Simulation summary

vdW-DF-C09 run on TlCdCl3 in Pm-3m finished: volume = 27.4 Å³/atom; vs experimental value: TlCdCl3 (Pnma): volume = 26.44 Å³/atom (diffraction)
PET-OMat-S (machine-learned potential) run on SiSn in Imm2, +1% uniaxial strain along [100] finished: volume = 28.0 Å³/atom
PBEsol run on PtNi3TiSi in P3m1 finished: volume = 12.4 Å³/atom
MACE-MPA-0 (machine-learned potential) run on ScBi2AlO6 in R3 (remark: doubtful: it relaxed to a cell whose proportions differ from the given one's by over 8%) finished: volume = 17.7 Å³/atom
PBE run on SrZn2Sb2 in P-3m1 finished: volume = 27.9 Å³/atom; vs experimental value: volume = 27.06 Å³/atom (diffraction)
PBE run on Na2PtO6 in R-3, at 6 gigapascals finished: volume = 10.9 Å³/atom
GFN1-xTB (tight binding) run on SnSi4C5 in P3m1, -3% axial strain in the [1-100] direction finished: volume = 11.5 Å³/atom
PBEsol run on LaTeCl in P4/nmm, -2.4% uniaxial strain along [110] finished: volume = 27.0 Å³/atom